crystal; symmetry; system; measured; theory; remark; maximum zone-center phonon frequency (no LO-TO splitting) [cm⁻¹]
cubic Laves phase Au2Pb; -; +0.8% biaxial strain in the (001) plane; -; PBEsol; "doubtful: the k-mesh, or the interpolation on it, may be too coarse; without LO-TO splitting"; 184
CoSe (cobalt(II) selenide); P6_3/mmc; -3.6% uniaxial strain along [0001], other dimensions held; -; PET-OMat-S (machine-learned potential); without LO-TO splitting; 277
lithium formate monohydrate (LiCH3O3); -; -; -; MACE-MPA-0+D3(BJ) (machine-learned potential); without LO-TO splitting; 3414
L10 CoNi; P4/mmm; at 15 GPa; -; MEAM (force field); without LO-TO splitting; 347
FeCo2Ni; P-6m2; -; -; PET-OMat-S (machine-learned potential); without LO-TO splitting; 274
TlBr (thallium bromide); -; 2D sheet; -; SCAN; without LO-TO splitting; 114
TaCo2Al; P4/mmm; -; -; PBEsol; without LO-TO splitting; 350
ordered W0.5Mo0.5SSe; P3m1; +3% biaxial strain in the (0001) plane; -; PBE+D3(BJ); without LO-TO splitting; 424
ZnSiN2; R3m; -; -; PET-OMAD-S (machine-learned potential); without LO-TO splitting; 1005
Co2NiSi6; I4/mmm; -; -; PBE; without LO-TO splitting; 398
Mn2FeTe3; R32; -; -; PET-OMat-S (machine-learned potential); without LO-TO splitting; 173
SnGe2O6; C222; -; -; SevenNet-0 (machine-learned potential); without LO-TO splitting; 964
MoSiC2; P3m1; +2.4% biaxial strain in the (0001) plane; -; PBE; without LO-TO splitting; 736
K2Pb2CS; P3m1; -; -; SevenNet-l3i5 (machine-learned potential); without LO-TO splitting; 373
Li3Cd; Fm-3m; -; -; PW91; without LO-TO splitting; 340
ScY2Al2N5; R3m; -; -; SevenNet-l3i5 (machine-learned potential); without LO-TO splitting; 743
NiAs-type molybdenum mononitride; -; at 7.5 GPa; -; PBE; without LO-TO splitting; 631
ScBiAl2O6; R3; -0.8% uniaxial strain along [0001]; -; PBE; without LO-TO splitting; 696
SrAg2Si2; I4/mmm; -1% biaxial strain in the (001) plane; -; PBEsol; without LO-TO splitting; 410
HgBi2; P6/mmm; -; -; PET-OMAD-S (machine-learned potential); without LO-TO splitting; 91
rock-salt zinc telluride; Fm-3m; -; ZnTe (F-43m): highest zone-centre phonon = 176.8 cm⁻¹ (inelastic neutron scattering at room temperature); LDA; without LO-TO splitting; 102
SnPtS4; C2/m; -; -; PET-MAD-S 1.6+D3(BJ) (machine-learned potential); without LO-TO splitting; 334
zinc-blende ZnS; F-43m; -2.4% biaxial strain in the (001) plane; unstrained ZnS (F-43m): highest zone-centre phonon = 276.9 cm⁻¹ (inelastic neutron scattering at room temperature); PBE; without LO-TO splitting; 274
InAlO3; C2/m; -; -; SevenNet-0+D3(BJ) (machine-learned potential); without LO-TO splitting; 760